AgCoFeV (Pmmm)
functional: PET-OMat-S (machine-learned potential)
lowest optical phonon at the zone centre (negative if imaginary): 74.81 cm⁻¹

NiCoPt6Fe4 (P4/mmm), at 6 GPa
functional: PBEsol
lattice constant a: 2.658 Å
lattice constant c: 43.89 Å
density: 16.18 g/cm³
mean distance to the nearest neighbour: 2.617 Å
shortest distance from Ni to its first shell of neighbours: 2.605 Å
longest distance from Ni to its first shell of neighbours: 2.658 Å

AlAg2AuSc4 (R-3m)
functional: r2SCAN+SOC
density of states within about 0.2 eV of the Fermi level: 0.698 states/eV per atom

MnPb2Te4 (R-3m)
functional: LDA
density of states within about 0.2 eV of the Fermi level: 0.509 states/eV per atom
spin polarisation near the Fermi level: 48.27 %
largest spin moment on one atom: 3.653 μB

MnMg2Cl6 (C2/m), spins ferromagnetic
functional: rev-vdW-DF2
remark: doubtful
mean electron effective mass: 2.25 electron masses

Pt4MoSe10 (C2/m)
functional: rev-vdW-DF2
volume: 21.0 Å³ per atom

NiTaP (Pnma)
functional: PET-OMat-S (machine-learned potential)
formation energy: -0.78 eV per atom

Zr4VB3N2 (R-3m), on the lattice of Zr4VC3N2
functional: r2SCAN
calculated band gap: 0.00 eV

Al4Hf2Y (I4/mmm), -1.6% biaxial strain in the (001) plane
functional: BEEF-vdW
remark: doubtful: the average over energy may be far from the value at the Fermi level itself, and can even change the other way
density of states within about 0.2 eV of the Fermi level: 0.773 states/eV per atom

Ni3Fe (I4/mmm)
functional: HSE06
density of states within about 0.2 eV of the Fermi level: 0.301 states/eV per atom
spin polarisation near the Fermi level: -30.91 %
largest spin moment on one atom: 3.457 μB
expt.: Ni3Fe (phase not stated): ordered moment 2.91 μB (for Fe)

Mn4Co3Pt (P4/mmm)
functional: r2SCAN
formation energy: -0.29 eV per atom

SbTeBr (P3m1)
functional: LDA
volume: 30.7 Å³ per atom

paratellurite (tellurium dioxide)
functional: HSE06
calculated smallest direct gap: 4.209 eV
median energy of the optical transitions: 7.908 eV
expt.: smallest direct gap 3.79 eV (alpha-TeO2 (paratellurite), powder, diffuse reflectance spectroscopy)

Sc2In2GaN5 (R3m), at 5 GPa
functional: SCAN
mean electron effective mass: 0.51 electron masses

Au4Cu4Ru (I4/mmm)
functional: r2SCAN
density: 14.39 g/cm³
mean distance to the nearest neighbour: 2.637 Å
lattice constant a: 8.612 Å
lattice constant c: 3.558 Å
mean distance from the Au site to its 12 nearest neighbours: 2.796 Å

Al4Ga2LuP7 (Imm2), at 1 GPa
functional: HSE06
calculated band gap: 1.74 eV

SnCd3Si2O8 (C2/m), on the lattice of Mg3SnSi2O8
functional: PBEsol+U
calculated band gap: 1.77 eV

AuSn (Pm-3m)
functional: OFR2
formation energy: 0.03 eV per atom
expt.: AuSn (P63/mmc): formation enthalpy -30.5 kJ/mol, or -0.158 eV per atom (at 273 K, by metal solution calorimetry)

tetragonal scheelite bismuth orthovanadate (I41/a), -0.8% biaxial strain in the (001) plane
functional: SevenNet-l3i5 (machine-learned potential)
volume: 13.1 Å³ per atom
expt.: unstrained BiVO4 (Pbcn): volume 13.44 Å³/atom (diffraction)

Co6FePt (Cmmm)
functional: AM05
net magnetic moment: 1.59 μB per atom

Co2HfP2 (I4/mmm)
functional: MACE-MPA-0 (machine-learned potential)
elastic constant C44: 74.26 GPa
Poisson's ratio (Hill average): 0.327
longitudinal speed of sound in a polycrystal: 5.792 km/s
transverse speed of sound in a polycrystal: 2.938 km/s
elastic Debye temperature: 422.3 K

Cu2SrSe4 (I41/a), +3.6% biaxial strain in the (001) plane, other dimensions held
functional: HSE06
calculated band gap: 0.00 eV

AlAgMg2Te4 (I-42m)
functional: HSE06
calculated band gap: 2.63 eV

orthorhombic lead dichloride
functional: HSE06
calculated smallest direct gap: 5.048 eV
hole mass (harmonic mean over directions): 1.671 m_e
expt.: band gap 4.86 eV (orthorhombic, 5 K, from n=1 and n=2 excitons, assumed hydrogenic, exciton series)

Rb4ZnCdSiSn (Cm)
functional: r2SCAN
mean electron effective mass: 0.77 electron masses

KHF2 (P63/mmc), on the lattice of TlHF2
functional: HSE06
bulk modulus: 9 GPa
expt.: unstrained KHF2 (I4/mcm): bulk modulus 25.1 GPa (powder)

LaSO (Cmce), +1.2% shear strain between [100] and [001]
functional: PET-MAD-S 1.6 (machine-learned potential)
energy relative to the unstrained cell: 0.257 meV/atom
shear stress: 0.335 GPa

LiSbS (P21/m)
functional: r2SCAN+rVV10
volume: 23.0 Å³ per atom

InAl5Pt4 (Cm)
functional: PBEsol
density of states within about 0.2 eV of the Fermi level: 0.178 states/eV per atom

Cd3Sn3SSe5 (P3m1), on the lattice of Pb3Cd3SSe5
functional: PBEsol
hole mass (harmonic mean over directions): 0.826 m_e

Ag6HgGa (P4/mmm)
functional: HSE06
volume: 18.0 Å³ per atom

Sn2S3Se (C2/m), -1% biaxial strain in the (001) plane
functional: rev-vdW-DF2
volume: 24.1 Å³ per atom